LaPd2Ge2 (I4/mmm): calculated and measured properties

Band gap: measured: 0 eV (a metal, no gap) | calculated: LAK 0.00 eV; PBE+SOC 0.00 eV; revPBE 0.00 eV; r²SCAN 0.00 eV; SCAN 0.00 eV; r2SCAN+SOC 0.00 eV; LDA (VWN) 0.00 eV; DFT-LDA 0.00 eV; revTPSS 0.00 eV; r2SCAN+rVV10 0.00 eV; GGA-PBEsol 0.00 eV; PBEsol+SOC 0.00 eV; MS2 0.00 eV; GGA-PBE 0.00 eV
Debye temperature: measured: 283 K (ThCr2Si2-type tetragonal, calorimetric, heat capacity); 291 K (ThCr2Si2-type, calorimetric, thermal relaxation calorimetry) | calculated: GGA-PBEsol 279.1 K; r²SCAN 279 K
Electron-phonon coupling: measured: 0.45 (polycrystal, by McMillan's formula, McMillan formula from Tc and calorimetric Debye temperature); 0.39 (polycrystal, by McMillan's formula, McMillan formula from Tc and calorimetric Debye temperature) | calculated: r²SCAN 0.67
Lattice constant c: measured: 10.063 Å (CeAl2Ga2 type) | calculated: GGA-PBE 10.2 Å; r²SCAN 10.12 Å; GGA-PBEsol 10.08 Å
Lattice constant a: measured: 4.338 Å (CeAl2Ga2 type) | calculated: GGA-PBEsol 4.337 Å; r²SCAN 4.385 Å; GGA-PBE 4.41 Å
Superconducting temperature: measured: 1.1 K (at the onset of the transition, from the heat capacity, on a polycrystal) | calculated: r²SCAN 2.2 K; r2SCAN, by Allen and Dynes formula 2.5 K; r2SCAN, by McMillan's formula 2.4 K